First-principles data

sodium diselenide (space group P6<sub>3</sub>/mmc), Cl<sub>Se</sub> center, 1/16 substitution by DFT-PBEsol (remark: doubtful) → net spin moment of the cell 0.284 μB, largest spin moment on one atom 0.057 μB
K<sub>2</sub>TiFeO<sub>6</sub> (space group P4mm), Nb<sub>Ti</sub> center, 1/4 substitution by PBEsol+DMFT → largest lasting moment of a d shell in the paramagnet 2.667 μB, largest instantaneous moment of a d shell 2.986 μB
ZrIr<sub>2</sub>Cu (space group P4/mmm), C<sub>i</sub><sup>0</sup> center, supercell of 32 atoms by HISS → density of states within about 0.4 eV of the Fermi level 0.274 states/eV per atom
Ba<sub>2</sub>AuCu (space group R3m), (11-20) surface plane, 4.5 Å thick by r2SCAN+D4 → density of states within about 0.2 eV of the Fermi level 0.485 states/eV per atom
Ge5Si11 (space group Cm), neutral Si vacancy (site 8 of 11), 32-atom cell by DFT-r2SCAN → mean outward shift of the defect site's first shell of neighbours -0.114 Å, largest shift of a host atom 0.366 Å
rubidium difluoroiodate (space group Pca2<sub>1</sub>), (100) surface plane, 4.2 Å thick by SevenNet-0 (machine-learned potential) → surface energy 0.1 J/m2
V<sub>16</sub>SiC<sub>4</sub> (space group C2/m), v<sub>V</sub><sup>0</sup> center (site 3 of 6), supercell of 42 atoms by DFT-r2SCAN → density of states within about 0.4 eV of the Fermi level 0.742 states/eV per atom
M-type GdTaO4 (space group C2/c) by DFT-r2SCAN → theoretical widest gap near the Fermi level 4.530 eV, theoretical gap between filled and empty levels 4.530 eV
LaZn<sub>5</sub>Ga<sub>2</sub> (space group Immm), (010) surface plane, 14.1 Å thick by DFT-HSE06 (remark: doubtful: it includes the strain energy of another functional's geometry) → surface energy 1.0 J/m2
YSc<sub>5</sub>C<sub>2</sub> (space group C2/m) by DFT-r2SCAN → formation energy -0.4 eV/atom
YTi<sub>2</sub>Al<sub>4</sub> (space group I4/mmm), (100) surface plane, 10.3 Å thick by DFT-PBEsol → density of states within about 0.2 eV of the Fermi level 1.095 states/eV per atom
MgZnGaAl<sub>2</sub> (space group I4mm), Pb<sub>Mg</sub> center, 1/5 substitution by DFT-r2SCAN → substitution energy 0.7 eV
InSb-IV (space group Cmcm), Sn substituting for Sb (6-fold site), 1 in 12 by DFT-PBEsol → lattice constant a 6.019 Å, lattice constant b 6.166 Å, lattice constant c 17.51 Å, mean distance from the doped site to its 6 nearest neighbours 3.048 Å, change in volume per atom -0.596 %
FeNbGe<sub>2</sub> (space group P4/nmm), (100) surface plane, 5.4 Å thick by DFT-HSE06 → theoretical band gap 0.0 eV
chalcopyrite-type zinc silicon phosphide, Ti<sub>Si</sub> center, 1/10 substitution by DFT-r2SCAN → theoretical widest gap near the Fermi level 1.236 eV, theoretical gap between filled and empty levels 1.236 eV [experiment: ZnSiP2 (chalcopyrite, I-42d): band gap = 2.1 eV (earlier experiments on single crystals)]
Ta<sub>3</sub>Mn<sub>7</sub>FeAl (space group P3m1), Al<sub>Ta</sub><sup>0</sup> center (next to 3 Al, 3 Fe, 9 Mn and 1 Ta), relative to the pure elements, supercell of 36 atoms by MACE-MPA-0 (machine-learned potential) → formation energy 0.3 eV